PBEsol predicts that GeSi2O6 (C222) (+2.4% biaxial strain in the (001) plane) has a calculated smallest direct gap of 4.626 eV.

PW91 gives Al2GaPAs2 (Cm, No. 8) a calculated smallest direct gap of 1.615 eV.

rSCAN predicts that In8SeS4Te3 (Cmm2, No. 35) (remark: doubtful: it includes the strain energy of another functional's geometry) has an energy of formation of -0.46 eV/atom.

r2SCAN0 predicts that VNa2O3 (Cmc21, No. 36) (constrained to the Na2SiO3 lattice) has a calculated band gap of 4.13 eV.

GFN1-xTB (tight binding) gives Ti3HfO8 (Cmmm, No. 65) (biaxial ε_∥ = +3%, (100) plane) a hole mass (harmonic mean over directions) of 0.922 m_e, an energy relative to the unstrained cell of 15.82 meV/atom and a mean in-plane stress, positive in tension of 8.158 GPa.

PET-OMAD-S (machine-learned potential) predicts that Hg3BeS3Se (R3m, No. 160) (remark: without LO-TO splitting) has a top optical phonon of 598 cm-1.

PBE gives L12 Pt3Fe (Pm-3m, No. 221) (remark: not the ground state) a volume of 14.9 Å³/atom. Experiment gives Pt3Fe (Pm-3m) a volume of 14.42 Å³/atom (diffraction).

PBE+D3(BJ) gives Zn3SSeTe (P3m1, No. 156) (biaxial ε_∥ = +0.75%, (0001) plane) a hole mass (harmonic mean over directions) of 0.234 m_e, an energy relative to the unstrained cell of 0.958 meV/atom and a mean in-plane stress, positive in tension of 0.896 GPa.

PBEsol gives galena (PbS) (Fm-3m, No. 225) a volume of 25.7 Å³/atom. Experiment gives it a volume of 25.86 Å³/atom (120 K, diffraction).

HSE06@PBE predicts that Al4P3N (P-43m, No. 215) has a calculated smallest direct gap of 1.431 eV.

LDA gives ZnMgO2 (P3m1, No. 156) a volume of 11.6 Å³/atom.

AM05 predicts that gamma′-Fe4C (Pm-3m, No. 221) (remark: doubtful: it includes the strain energy of another functional's geometry) has an energy of formation of 0.10 eV/atom.

MACE-MPA-0 (machine-learned potential) predicts that Pb2ZrTiO6 (Pmm2) (remark: doubtful: it relaxed to a cell whose proportions differ from the given one's by over 8%; without LO-TO splitting) has a top optical phonon of 739 cm-1.

PBE predicts that GaIn2As3 (C2221, No. 20) has an energy of formation of -0.27 eV/atom.

B3PW91 gives rhombohedral NbKO3 a calculated band gap of 3.97 eV.

PBEsol gives NiPtFeMn (Pmmm, No. 47) (biaxial ε_∥ = -0.8%, (001) plane) a net moment of 0.00 μB/atom.

r²SCAN predicts that perovskite MnTlF3 (constrained to the KMnF3 lattice) has a calculated band gap of 1.65 eV.

PBEsol predicts that Al5GaSb3As3 (P3m1, No. 156) has an energy of formation of -0.22 eV/atom.

MACE-MPA-0 (machine-learned potential) gives Ni4PtPd2Fe (P4mm, No. 99) (+1.5% uniaxial deformation along [001]) a volume of 13.0 Å³/atom.

GW (G0W0 from LDA) gives AlInPAs (Pmm2, No. 25) (at 1 GPa) a calculated band gap of 1.34 eV.

HSE06 predicts that Sr2BiTaO6 (Pmm2) has a calculated band gap of 2.74 eV.

r²SCAN predicts that TiSiO4 (Ima2, No. 46) (at 3 GPa) (remark: doubtful) has a mean electron mass of 6.62 m_e.

PBEsol gives Si2GeSn (P-4m2, No. 115) (+1% biaxial (110) strain at constant perpendicular cell length) (remark: without LO-TO splitting) a top optical phonon of 369 cm-1.

GFN1-xTB (tight binding) predicts that Sn3Si4Ge7 (R3m, No. 160) (R3m configuration, 14% heteroatomic pairs) has a volume of 25.2 Å³/atom.